Calculated properties

## HfZrN in Cmmm, -2.4% biaxial strain in the (100) plane
DFT (PBEsol) results
longest N–neighbour distance in the first coordination sphere: 2.232 Å
strain component in the direction normal to (100): 1.411 %

## CsCl-type PdIn, -1.5% uniaxial strain along [001], other dimensions held
PET-MAD-S 1.6 (machine-learned potential) results
energy difference ΔE with respect to the unstrained lattice: 1.604 meV/atom
uniaxial tensile stress (negative in compression): -1.954 GPa

## CuPt-ordered InGaP2 in R3m
DFT (PBEsol) results
lowest q = 0 optical phonon frequency ν_opt (minus sign if imaginary): 62.95 cm⁻¹

## Hf2SSe3 in P-3m1, P-3m1 order with 25% unlike pairs
PBE+D3(BJ) results
ΔH_f: -1.43 eV atom⁻¹

## LiInO2 in P4/nmm, -1.5% biaxial strain in the (001) plane
GW (G₀W₀@PBEsol) results
computed E_g (direct): 2.593 eV

## δ-NbN
revPBE results
average DOS within approximately ±0.2 eV of the Fermi level: 0.512 states/eV per atom
mean magnitude of the group velocity on the Fermi surface: 8.040 10⁵ m/s
energy relative to wurtzite: -186.7 meV/atom

## SrAl2NbO6 in P4/mmm
MACE-MPA-0 (machine-learned potential) results
ΔH_f: -2.66 eV atom⁻¹

## Ga2Al4AsPSb4 in P3m1
DFT (PBE) results
volume: 27.4 A^3/atom

## La2TiGaO6 in P4/mmm, at 10 GPa
r2SCAN+D3(BJ)-ATM results
remark: doubtful
electronic DOS g(E_F): 0.273 states/eV per atom
spin polarization near the Fermi level: 67.06 %

## Sr2PbTiO6 in I4/m
rSCAN results
electron band mass: 0.39 m₀

## InBAsP in R3m
r2SCAN meta-GGA results
volume: 19.4 A^3/atom

## HfW4C5 in R-3m
r2SCAN meta-GGA results
remark: doubtful: it includes the strain energy of another functional's geometry
ΔH_f: -0.06 eV atom⁻¹

## Co3NiSi8 in Pm-3m, -1.5% biaxial strain in the (110) plane
DFT (PBE) results
energy difference ΔE with respect to the unstrained lattice: 5.955 meV/atom
mean biaxial stress (tension positive): -4.928 GPa

## Na2Au in I4/mcm
MACE-MPA-0 (machine-learned potential) results
remark: without LO-TO splitting
highest Γ-point phonon frequency: 152 cm⁻¹

## hexagonal Na3Bi in P6_3/mmc
DFT (PBEsol) results
computed electronic band gap: 0.00 eV
measured: Na3Bi (6-layer polytype, P63/mmc): band gap = 0.07 eV (film, 3 layers, 4.5 K, scanning tunnelling spectroscopy)

## AlBNAs in Pmm2
DFT (PBEsol) results
average DOS within approximately ±0.2 eV of the Fermi level: 0.201 states/eV per atom
mean magnitude of the group velocity on the Fermi surface: 8.361 10⁵ m/s
VRH shear modulus G: 66.39 GPa
Hill-averaged Young's modulus: 172.2 GPa

## SnGe in P6_3mc, -1.2% uniaxial strain along [0001]
DFT (PBEsol) results
computed electronic band gap: 0.00 eV

## HfZr3O8 in Pmmm, at 3 GPa
optB88-vdW results
volume: 11.0 A^3/atom

## Sc2Ge2Te5 in P-3m1, +3% uniaxial strain along [1-100], other dimensions held
PBEsol0 results
remark: doubtful: it includes the strain energy of another functional's geometry
energy difference ΔE with respect to the unstrained lattice: 12.10 meV/atom

## K2Na3Cl5 in I4/mmm
DFT (PBEsol) results
a: 4.204 Å
c-axis lattice parameter: 29.11 Å
volumetric mass density: 2.094 g/cc
nearest-neighbor distance averaged over all atoms: 2.812 Å

## Ca2NCl in R-3m, -1% uniaxial strain along [0001]
PET-OMAD-S (machine-learned potential) results
volume: 18.3 A^3/atom

## wurtzite AlN in P63mc, +1.5% shear strain between [0001] and [1-100]
HSE06 hybrid DFT results
computed E_g (direct): 5.692 eV
measured: unstrained AlN (hexagonal, P63mc): band gap = 6.28 eV (0 K)

## Sc6InN7 in Immm, at 6 GPa
MACE-MPA-0 (machine-learned potential) results
volume: 11.3 A^3/atom

## zinc-blende SiGe, +5.4% shear strain between [110] and [001]
GFN1-xTB (tight binding) results
energy difference ΔE with respect to the unstrained lattice: 10.31 meV/atom
shear stress τ: 2.608 GPa

## hcp Cd in P63/mmc
DFT (PBE) results
remark: doubtful
nearest-neighbor distance averaged over all atoms: 3.073 Å
c-axis lattice parameter: 5.532 Å
measured: a = 2.979, c = 5.617 Å (hcp, 298 K)

## Mn2P2O7 in P2_1/c
DFT-LDA results
remark: not the ground state
volumetric mass density: 3.934 g/cc
nearest-neighbor distance averaged over all atoms: 1.629 Å
a: 4.500 Å
lattice constant b: 10.12 Å
c-axis lattice parameter: 5.300 Å
interaxial angle β in the conventional cell: 97.14 degrees
measured: Mn2P2O7 (monoclinic, C2/m): density = 3.71 g/cm³ (298 K)

## Sn2PbSi in R3m, on the lattice of Sn2GeSi
DFT (PBEsol) results
average DOS within approximately ±0.2 eV of the Fermi level: 0.088 states/eV per atom

## TaAs in P-6m2
PET-MAD-S 1.6 (machine-learned potential) results
volume: 17.3 A^3/atom

## Al2CS in R3m, -1.2% biaxial strain in the (0001) plane
DFT (PBE) results
electron band mass: 0.33 m₀

## wurtzite ZnSe in P63mc
DFT (PBEsol) results
ΔH_f: -0.59 eV atom⁻¹
measured: ZnSe (F-43m): formation enthalpy = -163 kJ/mol (298 K)

## SnReTe4 in P2/m
PET-OMAD-S (machine-learned potential) results
remark: doubtful: it relaxed to a cell whose proportions differ from the given one's by over 8%
lowest q = 0 optical phonon frequency ν_opt (minus sign if imaginary): 46.06 cm⁻¹

## L10 NiFe in P4/mmm
DFT (PBE) results
volume: 11.4 A^3/atom
measured: volume = 11.49 Å³/atom (diffraction)